crystal  space group  case  measured  method  result
ruthenium ditelluride  Pa-3, no. 205  -  a = 6.36 Å (C2 (pyrite type)), density = 9.066 g/cm³ (pyrite)  GGA-PBE  a-axis length 6.461 Å; ρ 8.773 g/cm^3; ⟨dNN⟩ 2.674 Å
Tl5CoF8  R-3m  -  -  PBE+U  a-axis length 7.689 Å; c-axis length 18.51 Å
HfN3Nb2  P2/m, no. 10  P = 15 GPa  -  r²SCAN  a-axis length 5.395 Å; b 3.093 Å; c-axis length 7.567 Å; ρ 10.69 g/cm^3; ⟨dNN⟩ 2.171 Å; smallest first-neighbour distance of hafnium 2.161 Å
Au3CuSn4  P-3m1  +2.4% uniaxial strain along [1-100]  -  GGA-PBEsol  a-axis length 4.339 Å; c-axis length 10.80 Å; ρ 10.87 g/cm^3; ⟨dNN⟩ 2.720 Å; smallest first-neighbour distance of copper 2.584 Å; longest center-to-vertex distance in the Cu coordination polyhedron 2.767 Å
N2Sr2Zn  I4/mmm, no. 139  -1% biaxial strain parallel to (001)  unstrained N2Sr2Zn (I4/mmm): a = 3.857, c = 12.935 Å (diffraction)  GGA-PBEsol  a-axis length 3.779 Å; c-axis length 12.75 Å; ρ 4.902 g/cm^3; ⟨dNN⟩ 2.105 Å; smallest first-neighbour distance of zinc 1.821 Å; longest center-to-vertex distance in the Zn coordination polyhedron 1.821 Å
Sn2GeSi5  Cmm2  -  -  r²SCAN  a-axis length 8.088 Å; b 8.110 Å; c-axis length 5.782 Å; ρ 3.944 g/cm^3; ⟨dNN⟩ 2.445 Å
MoW2  P-3m1, no. 164  -  -  GGA-PBEsol  a-axis length 4.451 Å; c-axis length 2.724 Å; ρ 16.47 g/cm^3; ⟨dNN⟩ 2.724 Å; smallest first-neighbour distance of molybdenum 2.724 Å; longest center-to-vertex distance in the Mo coordination polyhedron 2.724 Å
C2CrMo  P63/mmc, no. 194  -  -  GGA-PBEsol  a-axis length 2.796 Å; c-axis length 10.87 Å; ρ 7.761 g/cm^3; ⟨dNN⟩ 2.075 Å; smallest first-neighbour distance of carbon 2.038 Å; longest center-to-vertex distance in the C coordination polyhedron 2.186 Å
MgS4Zn3  Pm, no. 6  -  -  r²SCAN  a-axis length 6.305 Å; b 3.851 Å; c-axis length 6.688 Å; ρ 3.565 g/cm^3; ⟨dNN⟩ 2.343 Å; angle β between the conventional lattice vectors a and c 90.01 deg
Nb2O9Pb3Zr  Cmmm, no. 65  +2.4% biaxial strain parallel to (001)  -  r²SCAN  a-axis length 5.947 Å; b 17.72 Å; c-axis length 4.033 Å; ρ 8.149 g/cm^3; ⟨dNN⟩ 2.214 Å; smallest first-neighbour distance of zirconium 2.016 Å
Zr4WSi5  R-3m  at 4 GPa  -  r²SCAN  a-axis length 3.735 Å; c-axis length 45.32 Å; ρ 6.269 g/cm^3; ⟨dNN⟩ 2.617 Å; smallest first-neighbour distance of silicon 2.492 Å; longest center-to-vertex distance in the Si coordination polyhedron 2.675 Å
Al2CoCu  P4/mmm, no. 123  -  -  GGA-PBE  a-axis length 2.887 Å; c-axis length 6.001 Å; ρ 5.859 g/cm^3; ⟨dNN⟩ 2.505 Å; smallest first-neighbour distance of aluminum 2.475 Å; longest center-to-vertex distance in the Al coordination polyhedron 3.203 Å
O4TiW  Cmmm, no. 65  uniaxial strain ε = -1.2% along [001]  -  GGA-PBE  a-axis length 6.709 Å; b 6.952 Å; c-axis length 2.840 Å; ρ 7.414 g/cm^3; ⟨dNN⟩ 1.991 Å; smallest first-neighbour distance of oxygen 1.972 Å
N3NbZr2  Immm, no. 71  +2.4% biaxial strain parallel to (001)  -  GGA-PBE  a-axis length 3.280 Å; b 4.639 Å; c-axis length 9.466 Å; ρ 7.317 g/cm^3; ⟨dNN⟩ 2.271 Å; smallest first-neighbour distance of niobium 2.278 Å
Cr3Si3V2  Ibam, no. 72  -  -  GGA-PBE  a-axis length 9.148 Å; b 9.220 Å; c-axis length 4.655 Å
Mg2V2CrO8  Cmce  -  -  PBE+U  a-axis length 6.206 Å; b 11.65 Å; c-axis length 8.399 Å